DFT results

- B2NP (R3m, rhombohedral), (11-20) surface plane, film thickness 5.8 Å: vdW-DF2 ionization potential 5.68 eV
- ordered MgS0.8Se0.2 (R3m, rhombohedral), (11-20) surface plane, film thickness 6.0 Å: HSE theoretical band gap 3.86 eV
- TiVCu3In3 (P4mm), neutral Ti vacancy, 32-atom cell, from the pure elements: MACE-MPA-0 (machine-learned potential) defect formation energy 0.92 eV
- Cd3ZnTe2Se2 (Cmm2, orthorhombic): GGA-PBEsol volume 29.9 Å³ per atom
- Sn3ZnO4 (Pmm2, orthorhombic), neutral O vacancy (VO) (next to 4 Sn), vs. pure elements, 32 atoms/cell: MACE-MPA-0 (machine-learned potential) (remark: doubtful: it includes the strain energy of another functional's geometry) defect formation energy 3.87 eV
- ordered Mg0.5Hg0.5S (R3m, rhombohedral): GGA-PBE volume 24.9 Å³ per atom
- tetradymite-type Bi2Se2Te, free-standing 2D crystal, 1 ML: HSE06@PBE theoretical smallest direct gap 1.833 eV [lab value: bulk Bi2Se2Te (alloy, R-3m): band gap 0.25 eV (ARPES at 10-80 K)]
- SnGeSeTe (R3m, rhombohedral): LDA bulk modulus 46 GPa
- GeSb2Se4, neutral Se-on-Ge antisite (SeGe) in a sheet, simulation box of 28 atoms: vdW-DF-C09 (remark: doubtful) electron affinity 4.70 eV
- ordered MoGe0.5Si1.5 (Amm2, orthorhombic), (010) surface plane, film thickness 6.8 Å: GGA-PBEsol surface energy 2.28 J/m²
- SrFCl (P6_3/mmc, hexagonal), (11-20) surface plane, film thickness 8.2 Å: PBE+D3 electron affinity 1.45 eV
- CoFe (P2_1/m, monoclinic), (010) surface plane, film thickness 8.0 Å: EAM (force field) surface energy 1.78 J/m²
- K4HgP2 (R-3m, rhombohedral): HSE06@PBE theoretical smallest direct gap 1.740 eV
- Sn3SbAs2 (Immm, orthorhombic): LDA bulk modulus 69 GPa
- La2FeAlO6 (R-3, rhombohedral): r²SCAN (remark: not the ground state; doubtful) mean electron mass 2.87 electron masses
- ScYN2 (P4/mmm, tetragonal), (110) surface plane, film thickness 14.1 Å: vdW-DF-C09 work function 3.08 eV